crystal & space group & case & method & remark & result & observed \\
\hline
K2ZrF6 & C2/c & Cl substituting for F (5-fold site), 1 in 24 & r²SCAN+D3(BJ)-ATM & - & calculated widest gap near the Fermi level 5.446 eV; calculated gap between filled and empty levels 5.446 eV & - \\
monoclinic HCrO$_2$ & Cc & neutral point defect H$_\text{i}$, supercell size: 32 atoms & DD-r²SCANH & - & calculated widest gap near the Fermi level 2.905 eV; calculated gap between filled and empty levels 0.000 eV & HCrO2 (phase not stated): optical gap 3.0 eV (n-type inner layer of passive film on Cr, pH 8.5 buffer, photocurrent spectroscopy) \\
tetragonal GeSiO$_4$ & P$\bar{4}$2$_1$m & neutral point defect Si$_\text{Ge}$, supercell size: 24 atoms & HSEsol & - & calculated widest gap near the Fermi level 5.234 eV; calculated gap between filled and empty levels 5.234 eV & - \\
triclinic AsNbO$_4$ & P$\bar{1}$ & neutral point defect Nb$_\text{i}$, supercell size: 36 atoms & SOGGA & - & calculated widest gap near the Fermi level 0.856 eV; calculated gap between filled and empty levels 0.428 eV & - \\
chalcopyrite copper indium telluride & - & - & GW (G0W0 from r²SCAN) & - & calculated widest gap near the Fermi level 0.532 eV; calculated gap between filled and empty levels 0.532 eV & band gap 0.95 eV \\
monoclinic lutetium bismuth oxide (LuBiO$_4$) & C2/c & - & HISS & - & calculated widest gap near the Fermi level 3.311 eV; calculated gap between filled and empty levels 3.129 eV & - \\
trigonal CsGeO$_6$I & P312 & neutral point defect Li$_\text{i}$, supercell size: 27 atoms & SCAN+rVV10 & - & calculated widest gap near the Fermi level 2.297 eV; calculated gap between filled and empty levels 0.265 eV & - \\
rhombohedral Sn$_2$Ge$_3$SiN$_8$ & R3m & neutral point defect V$_\text{Sn}$ (4-fold site), supercell size: 28 atoms & AM05 & doubtful: the moment doesn't fit the electron count, so bands are partly filled on this k-mesh & calculated widest gap near the Fermi level 1.304 eV; calculated gap between filled and empty levels 0.000 eV & - \\
KTaO3 & Pm-3m & - & hybrid DFT (HSE06) & - & calculated widest gap near the Fermi level 3.465 eV; calculated gap between filled and empty levels 3.465 eV & band gap 3.6 eV (powder, diffuse reflectance absorption spectroscopy) \\
monoclinic SrMnBi$_2$ intermetallic & C2 & - & hybrid DFT (HSE06) & - & calculated widest gap near the Fermi level 0.223 eV; calculated gap between filled and empty levels 0.223 eV; largest spin moment on one atom 4.451 μB & SrMnBi2 (I4/mmm): ordered moment 3.75 μB (for Mn, at 10 K, by neutron diffraction, on a single crystal) \\
cubic zinc telluride & F$\bar{4}$3m & point defect Nb$_\text{Zn}$, 1/16 substitution & hybrid DFT (HSE06) & - & calculated widest gap near the Fermi level 0.854 eV; net spin moment of the cell 3 μB; largest spin moment on one atom 1.851 μB & undoped ZnTe (F-43m): band gap 2.39 eV (2 K) \\
CaTi2O4-type magnesium chromite & - & neutral point defect V$_\text{O}$ (next to 3 Cr and 2 Mg), supercell size: 42 atoms & MS-B86bl & not the ground state & calculated widest gap near the Fermi level 0.777 eV; calculated gap between filled and empty levels 0.777 eV & MgCr2O4 (Fd-3m): band gap 3.1 eV (nanostructure) \\
Zn4O3S & I-42m & Cl substituting for S, 1 in 4 & hybrid DFT (HSE06) & - & calculated widest gap near the Fermi level 1.972 eV; calculated gap between filled and empty levels 0.000 eV & - \\
monoclinic lanthanum tantalum niobium oxide (La$_2$TaNbO$_8$) & P2 & - & GW (G0W0 from r²SCAN) & - & calculated widest gap near the Fermi level 5.305 eV; calculated gap between filled and empty levels 5.305 eV & - \\
monoclinic indium aluminum phosphide (InAlP$_2$) & Cm & neutral point defect P$_\text{In}$ (site 1 of 3), supercell size: 36 atoms & evGW@r²SCAN & doubtful & calculated widest gap near the Fermi level 1.146 eV & In0.5Al0.5P (zincblende random alloy, F-43m): smallest direct gap 2.6 eV (film, low-temperature optical absorption) \\
monoclinic In$_3$SbS$_6$ & P2$_1$/m & - & B3LYP & - & calculated widest gap near the Fermi level 2.689 eV; calculated gap between filled and empty levels 2.689 eV & - \\